Calculated properties

Mg$_{4}$ReN$_{5}$ (I4/m, #87)
functional: HSE06 hybrid DFT
theoretical min. direct gap: 1.14 eV

Mg$_{2}$VN$_{3}$ (Cmc2$_{1}$, #36)
functional: HSE06 hybrid DFT
theoretical min. direct gap: 3.43 eV

AgSn$_{3}$SbTe$_{5}$ (R3m, #160)
functional: HSE06 hybrid DFT
theoretical min. direct gap: 0.35 eV

bismuth orthoborate (Cc, #9)
functional: HSE06 hybrid DFT
theoretical min. direct gap: 4.82 eV

KInS2 (R-3m)
functional: r2SCAN meta-GGA
theoretical min. direct gap: 2.65 eV

LaCuGeTe$_{2}$Se (Cmcm, #63)
functional: HSE06 hybrid DFT
theoretical min. direct gap: 1.14 eV

Hg$_{3}$Sb$_{2}$F$_{12}$ (C2, #5)
functional: HSE06 hybrid DFT
theoretical min. direct gap: 3.04 eV

NaCuO (Cmcm, #63)
functional: HSE06 hybrid DFT
theoretical min. direct gap: 2.61 eV
calculated density: 3.34 g/cc

BaAu2O4 (I41/a)
functional: HSE06 hybrid DFT
theoretical min. direct gap: 3.12 eV

TlAgSe (Pnma)
functional: HSE06 hybrid DFT
theoretical min. direct gap: 1.23 eV

Li$_{2}$BaW$_{2}$O$_{8}$ (P$\bar{3}$, #147)
functional: HSE06 hybrid DFT
theoretical min. direct gap: 6.76 eV

CsLiZnS2 (I-4m2)
functional: r²SCAN+rVV10
theoretical min. direct gap: 3.23 eV

rubidium metaperiodate (I4$_{1}$/a, #88)
functional: r2SCAN meta-GGA
theoretical min. direct gap: 3.28 eV

ThNF (R-3m)
functional: HSE06 hybrid DFT
theoretical min. direct gap: 3.27 eV
calculated density: 9.40 g/cc
energy above the lowest-energy combination of other phases: -129 meV per atom
experimental value: band gap = 3.0 eV (approximate experimental value)

CsZnPS$_{4}$ (I$\bar{4}$, #82)
functional: HSE06 hybrid DFT
theoretical min. direct gap: 4.22 eV

hexagonal perovskite barium nickel trioxide
functional: HSE06 hybrid DFT
theoretical min. direct gap: 3.26 eV

SbTeI (C2/m)
functional: r²SCAN+rVV10
theoretical min. direct gap: 1.31 eV

Sr$_{3}$InRhO$_{6}$ (R$\bar{3}$c, #167)
functional: HSE06 hybrid DFT
theoretical min. direct gap: 3.49 eV

HP-Bi2O3 (P31c)
functional: HSE06 hybrid DFT
theoretical min. direct gap: 2.58 eV
experimental value: Bi2O3 (β, tetragonal, P-421c): band gap = 2.58 eV

dolomite (calcium magnesium dicarbonate)
functional: HSE06 hybrid DFT
theoretical min. direct gap: 7.68 eV

NaTaN$_{2}$ (R$\bar{3}$m, #166)
functional: r2SCAN meta-GGA
theoretical min. direct gap: 2.21 eV

mercury diiodate (P2$_{1}$, #4)
functional: HSE06+D3
theoretical min. direct gap: 4.30 eV
calculated density: 6.40 g/cc

α-stannous sulfide (Pnma, #62)
functional: HSE06 hybrid DFT
theoretical min. direct gap: 1.32 eV
experimental value: smallest direct gap = 1.5 eV (orthorhombic alpha)

lithium metaphosphate (Ama2, #40)
functional: HSE06 hybrid DFT
theoretical min. direct gap: 7.67 eV